Computed values

## TiAl2 (I4/mmm)
r2SCAN+D3(BJ) results
DOS at E$_{F}$: 0.456 states/eV per atom
⟨v$_{F}$⟩: 5.971 10⁵ m/s

## TlSe-type KInS2 (I4/mcm)
MACE-MPA-0 (machine-learned potential) results
cell volume per atom: 26.8 Å3/atom
experimental value: KInS2 (C2/c): volume 27.91 Å³/atom (diffraction)

## tetragonal C1 Cr2 N1 Nb2 (P4mm, no. 99), under uniaxial strain of -3% in the [100] direction
PBEsol results
calculated electronic band gap: 0.00 eV

## LaH2F (P6/mmm), -1% uniaxial strain along [11-20]
WC results
cell volume per atom: 17.0 Å3/atom